Q: What does HSE give for potassium permanganate (KMnO4) [P2_1/c]?
A: The theoretical least direct gap is 3.27 eV.

Task: estimate the HSE result for silver hexafluoroaluminate (Ag3AlF6) [C2/m].
Answer: theoretical least direct gap 3.30 eV

Q: What does HSE give for HgAg2SiTe4 [I-4]?
A: The theoretical least direct gap is 1.12 eV.

Task: estimate the HSE result for AlAgTeSe [Cc].
Answer: theoretical least direct gap 2.10 eV and theoretical band gap with spin-orbit coupling 1.99 eV

Q: What does HSE give for Sr2TeCl2 [P-3m1]?
A: The theoretical least direct gap is 4.12 eV.

Task: estimate the HSE06+D3 result for CaCo4Te4O12Cl2 [C2/c].
Answer: theoretical least direct gap 4.14 eV, density 4.96 g/cm³ and energy above competing phases 2 meV/atom

Task: estimate the HSE result for MgO [Pm-3m].
Answer: theoretical least direct gap 5.29 eV
When MgO (rock-salt, Fm-3m) is measured, the band gap is 7.8 eV (approximate).

Task: estimate the HSE result for InGd3O6 [Ia-3].
Answer: theoretical least direct gap 3.71 eV and theoretical band gap with spin-orbit coupling 3.61 eV

Q: What does HSE give for Ta2BiO6F [Imma]?
A: The theoretical least direct gap is 3.81 eV and the theoretical band gap with spin-orbit coupling is 3.28 eV.

Q: What does HSE give for MnCd4Te5 [I-4m2]?
A: The theoretical least direct gap is 1.90 eV and the theoretical band gap with spin-orbit coupling is 1.68 eV.
In experiments on Cd0.8Mn0.2Te (alloy, F-43m), the band gap is 1.9 eV (0 K, band-edge photoluminescence).

Task: estimate the HSE result for SnZrO4 [P2/c].
Answer: theoretical least direct gap 5.40 eV and theoretical band gap with spin-orbit coupling 5.24 eV

Q: What does HSE give for LaAsTe3 [Pna2_1]?
A: The theoretical least direct gap is 1.28 eV.

Q: What does HSE give for Bi14CrO24 [P1]?
A: The theoretical least direct gap is 3.24 eV.

Task: estimate the HSE result for ThBaN2 [R-3m].
Answer: theoretical least direct gap 0.97 eV

Q: What does HSE give for MgCd2S3 [Imm2]?
A: The theoretical least direct gap is 2.82 eV and the theoretical band gap with spin-orbit coupling is 2.80 eV.

Task: estimate the HSE result for GaInCu2S4 [I-42m].
Answer: theoretical least direct gap 1.47 eV

Q: What does HSE give for La3N2Cl3 [Cmcm]?
A: The theoretical least direct gap is 2.73 eV and the theoretical band gap with spin-orbit coupling is 2.25 eV.

Task: estimate the r2SCAN+rVV10 result for Cu2MgSiTe3S [Cm].
Answer: theoretical least direct gap 1.20 eV

Q: What does HSE give for MgCaS2 [R-3m]?
A: The theoretical least direct gap is 4.69 eV.

Q: What does HSE give for LaAgTa2O7 [I-4m2]?
A: The theoretical least direct gap is 2.99 eV.

Q: What does HSE give for cubic antiperovskite BiCa3N?
A: The theoretical least direct gap is 1.05 eV.

Q: What does HSE give for CrAlF6 [Fm-3m]?
A: The theoretical least direct gap is 5.29 eV.

Task: estimate the HSE result for ilmenite potassium metaantimonate.
Answer: theoretical least direct gap 4.92 eV

Task: estimate the HSE result for lithium hydride (LiH) [Fm-3m].
Answer: theoretical least direct gap 3.97 eV

Q: What does HSE give for Be2SrN2 [I4/mcm]?
A: The theoretical least direct gap is 3.25 eV.

Q: What does HSE give for alpha-AgGaO2 [R-3m]?
A: The theoretical least direct gap is 3.42 eV and the theoretical band gap with spin-orbit coupling is 2.01 eV.
Experimentally, AgGaO2 (R-3m) has a band gap of 2.5 eV (3-layer polytype, powder, diffuse reflectance). Experimentally, AgGaO2 (β, cristobalite structure, Pna21) has a band gap of 2.18 eV.

Task: estimate the HSE result for samarium niobate (SmNbO4) [C2/c] (remark: 4f levels left out).
Answer: theoretical least direct gap 5.35 eV
Measurements on it find a band gap of 4.95 eV (monoclinic fergusonite, powder, UV-vis diffuse reflectance).

Q: What does HSE give for Zn2HgMg2Se5 [I-4m2]?
A: The theoretical least direct gap is 1.92 eV.

Task: estimate the HSE result for RhCoCa3O6 [R-3c].
Answer: theoretical least direct gap 1.55 eV, density 4.82 g/cm³ and energy above competing phases 39 meV/atom

Task: estimate the HSE result for BeLiP [P4/nmm].
Answer: theoretical least direct gap 2.23 eV

Q: What does HSE give for (CH6N3)(N3O4) [P-1]?
A: The theoretical least direct gap is 3.97 eV.

Task: estimate the HSE result for β-RhLiO2.
Answer: theoretical least direct gap 3.43 eV, density 6.25 g/cm³ and energy above competing phases 6 meV/atom